First-principles data

Q: What does r²SCAN+rVV10 give for 2-MnP4?
A: The incompressibility is 148 GPa.

Task: estimate the a study of an altermagnet's splitting in HSE06 (with r²SCAN+rVV10's k-mesh correction) result for CsMn2SbS (space group I4mm, #107).
Answer: mean altermagnetic spin-splitting energy calculated with the HSE06 hybrid functional 0.247 eV

Q: What does r²SCAN give for CsV(CO3)2 (space group R-3, #148)?
A: The theoretical band gap is 0.86 eV.

Task: estimate the r²SCAN result for TlInO2 (space group P6_3/mmc, #194).
Answer: enthalpy of formation -1.34 eV per atom

Q: What does r²SCAN+rVV10 give for BaNi6C2 (space group Fd-3m, #227)?
A: The theoretical band gap is 0.00 eV.

Q: What does r²SCAN+rVV10 give for Sr2CdAs2 (space group Cmc2_1, #36)?
A: The mass per unit volume is 5.10 g/cm3, the E_hull (compound itself excluded from the hull) is -73 meV/atom and the atomisation energy per atom is 3.42 eV per atom.

Task: estimate the r²SCAN result for CoIr4Al5 (space group P4/mmm).
Answer: site magnetic moment (max.) 0.84 μ_B, Js 0.00 T, unsigned degree of spin polarisation at EF 0.0 % and ferromagnetic stabilization energy relative to the lowest competing magnetic order -2 meV per magnetic atom

Q: What does r²SCAN+D3 give for bischofite (MgCl2·6H2O)?
A: The average volume per atom is 9.7 Å³/atom.
In the lab, it shows a volume of 10.11 Å³/atom (diffraction).